DFT results

Crystal & Space group & Case & Method & Result & expt. \\
\hline
strontium rhodium antimonide Sr$_2$Rh$_3$Sb$_4$ & No. 69 & (001) face, 19.9 Å thick film & HSEsol & calculated band-gap energy 0.00 eV & - \\
Y$_5$SiSe$_5$ & No. 12 & (010) face, 8.5 Å thick film & LDA & N(E) within ~0.2 eV of E$_F$ 0.336 states/eV per atom & - \\
intermetallic MgIr$_2$Zn$_6$ & - & (11-20)-oriented film, ~7 Å slab cut parallel to {10-10} of the hexagonal parent structure, with Ag occupying the outermost Zn sites & HISS+SOC & N(E) within ~0.2 eV of E$_F$ 0.356 states/eV per atom & - \\
strontium yttrium tantalate & No. 14 & (010) face, 11.7 Å thick film & HSE06 & calculated minimum direct band gap 4.856 eV & bulk Sr2YTaO6 (P21/c): band gap 4.7 eV (powder, diffuse reflectance) \\